Q: What does DFT-PBEsol give for tetragonal ordered GaAs₀.₈Sb₀.₂ [I4̄m2]?
A: The volume per atom is 24 Å³ per atom.

Q: What does DFT-PBEsol give for monoclinic Lu₄N₂O₃ [C2/m]?
A: The volume per atom is 14 Å³ per atom.

Q: What does DFT-PBEsol give for Ta2NbW3 [P4/mmm]?
A: The volume per atom is 16 Å³ per atom.

Q: What does DFT-r2SCAN give for rhombohedral Bi₄Ir₄Se₃S [R3]?
A: The volume per atom is 21 Å³ per atom.

Q: What does DFT-r2SCAN give for A15 IrMo₃?
A: The volume per atom is 15 Å³ per atom.

Experimentally, MnSb2O6 (P-31m) has a volume of 12.16 Å³/atom (298 K, diffraction).
Q: What does DFT-HSE06 give for rosiaite-type manganese antimonate?
A: The volume per atom is 12 Å³ per atom.

Q: What does DFT-PBEsol give for hexagonal VTiC₂ [P6̄m2]?
A: The volume per atom is 11 Å³ per atom.

Q: What does SevenNet-0 (machine-learned potential) give for tetragonal Hg₃La₂Ca [P4/mmm]?
A: The volume per atom is 29 Å³ per atom.

Q: What does r2SCAN+SOC give for orthorhombic barium hafnium sulfide (BaHfS₃) [Cmmm]?
A: The volume per atom is 25 Å³ per atom.

Q: What does DFT-PBEsol give for orthorhombic V₄CoTiHf₂Ge₄ [Amm2] (at 5 GPa)?
A: The volume per atom is 15 Å³ per atom.

Q: What does DFT-HSE06 give for monoclinic ordered CaGa₁.₅Al₀.₅ [Cm]?
A: The volume per atom is 22 Å³ per atom.

Q: What does DFT (LDA) give for rhombohedral Mn₃HgS₂Te₂ [R3m] (remark: not the ground state)?
A: The volume per atom is 25 Å³ per atom.

Task: estimate the PBEsol+D3(BJ) result for InSnSe3 [P-31m].
Answer: volume per atom 26 Å³ per atom

Task: estimate the vdW-DF2 result for orthorhombic Zn₃Ir₃Mg₂ [Amm2] (remark: doubtful: this method may have relaxed the cell to another structure than the given one).
Answer: volume per atom 17 Å³ per atom

Task: estimate the optB88-vdW result for SrZnGaN [P4/nmm].
Answer: volume per atom 19 Å³ per atom

Q: What does DFT-r2SCAN give for VNi5 [P-62m]?
A: The volume per atom is 11 Å³ per atom.